r2SCAN gives CdHgCa2S4 (P3m1) a hole effective mass (harmonic mean over directions) of 0.400 m_0, a Voigt–Reuss–Hill shear modulus of 8.41 GPa, an E_Hill of 23.84 GPa, a C11 of 63.53 GPa and a C12 of 43.01 GPa.

SevenNet-0 (machine-learned potential) predicts that Cs2Cd2Br3F3 (R-3m) has a C44 of 13.05 GPa, a Hill-averaged Poisson ratio of 0.316, a polycrystalline P-wave velocity of 3.338 km s⁻¹, a transverse wave speed c_T in a polycrystalline solid of 1.733 km s⁻¹ and a θ_D^el of 192.6 K.

HSE06@PBE predicts that β-silicon carbide has a theoretical energy gap of 2.27 eV. In experiments on it, the band gap is 2.39 eV (3C).

PBE gives Li2MgSn (Fm-3m) (on the lattice of Li2MgPb) a wavenumber of the lowest-lying optical phonon at the Brillouin zone centre (negative if imaginary) of 118.5 1/cm.

rev-vdW-DF2 predicts that TaBiI (P3m1) has a density of states within about 0.2 eV of the Fermi energy of 0.741 states/eV per atom and an average Fermi velocity of 3.912 10⁵ m/s.

PBEsol predicts that Y6ScAlN8 (P2/m) has an average Al-site bond length (6 nearest neighbors) of 2.254 Å.

PBE gives Fe2Co3Pt3 (P-4m2) (-2.4% uniaxial strain along [001]) an atomic volume of 13.0 Å³/atom.

PBE gives YScTa2O8 (P2) (-1% uniaxial strain along [010]) an atomic volume of 12.3 Å³/atom.

PBE0 predicts that rock-salt rubidium bromide (Fm-3m) has a theoretical energy gap of 6.17 eV. Experiment gives RbBr (Fm-3m) a band gap of 7.7 eV (single crystal).

WC predicts that PbCdS2 (P3m1) has a hole effective mass (harmonic mean over directions) of 0.769 m_0.

PET-OMAD-S (machine-learned potential) predicts that alpha-cadmium sulfate (Pmn21) (+3% biaxial strain in the (001) plane, other dimensions held) (remark: without LO-TO splitting) has an ω_max(Γ) of 1091 1/cm.

PBE predicts that V3NiAl2B (Fd-3m) has an a-axis lattice constant of 11.17 Å.

PBEsol gives W4FeNiB4 (C2/m) (-3% biaxial strain in the (100) plane) an atomic volume of 9.8 Å³/atom.

SevenNet-0 (machine-learned potential) predicts that PtNi3Ge2Si2 (Pm) has a formation enthalpy of -0.46 eV/atom.

PET-MAD-S 1.6 (machine-learned potential) predicts that NbTi2Si2Ge (P2/m) has a bulk modulus K of 126 GPa.

MACE-MPA-0 (machine-learned potential) gives Rb2WCl6 (Fm-3m) (at 1.5 GPa) an atomic volume of 27.6 Å³/atom. Experimentally, Rb2WCl6 (Fm-3m) at ambient pressure has a volume of 27.42 Å³/atom (293 K, diffraction).

PBEsol gives Ta2NbGe3Si3 (C2) (+1.5% uniaxial strain along [100], other dimensions held) a density of states within about 0.2 eV of the Fermi energy of 0.367 states/eV per atom, an E_strained − E_unstrained of 3.270 meV per atom and a uniaxial stress (tension positive) of 4.757 GPa.

r2SCAN predicts that PtZnSeTe (P4/mmm) (-2.4% uniaxial strain along [110]) has an atomic volume of 20.1 Å³/atom.

r2SCAN predicts that Cs2NaYCl6 (Fm-3m) (at 1.5 GPa) (remark: doubtful) has a hole effective mass (harmonic mean over directions) of 1.670 m_0.

PBEsol gives Sc5AlN6 (P2/m) a formation enthalpy of -1.93 eV/atom.

r2SCAN+rVV10 predicts that NaS2 (P-3m1) has a density of states within about 0.2 eV of the Fermi energy of 0.777 states/eV per atom and an average Fermi velocity of 3.627 10⁵ m/s.

LDA predicts that La2GaAlO6 (C2/m) (+1% biaxial strain in the (001) plane) has an atomic volume of 11.1 Å³/atom.

PBE predicts that Cu2In2Se3S (C2) (+1.6% uniaxial strain along [010], other dimensions held) has an E_strained − E_unstrained of 0.770 meV per atom.

r2SCAN gives NiAs-type zirconium monotelluride (remark: doubtful) an average Fermi velocity of 3.436 10⁵ m/s.

mBJ gives GeSi7 (I-42m) a theoretical minimum direct band gap of 1.411 eV.

r2SCAN gives a 2D sheet of Sn3SSe3Te2 (remark: doubtful) a VBM depth below vacuum of 5.79 eV.

r2SCAN predicts that KNaNiF4 (Fmm2) (-1.5% biaxial strain in the (001) plane) has a magnetization M of 0.00 Bohr magnetons per atom.

r2SCAN gives GaAlNAs (Pmm2) (+1.5% uniaxial strain along [100], other dimensions held) an E_strained − E_unstrained of 2.346 meV per atom and a uniaxial stress (tension positive) of 3.161 GPa.

r2SCAN predicts that CdZnTe2 (Cm) has an average Te-site bond length (4 nearest neighbors) of 2.747 Å.

TPSS gives zinc-blende cadmium telluride (-0.5% biaxial strain in the (110) plane) an E_strained − E_unstrained of 0.331 meV per atom and an average in-plane stress (σ_xx + σ_yy)/2 (tensile > 0) of -0.294 GPa.

HSE06@PBE gives GeSn5O6 (Cm) (on the lattice of CdSn5O6) a theoretical energy gap of 1.22 eV.

r2SCAN gives RuPt (R-3m) (-0.5% biaxial strain in the (0001) plane) an atomic volume of 14.3 Å³/atom.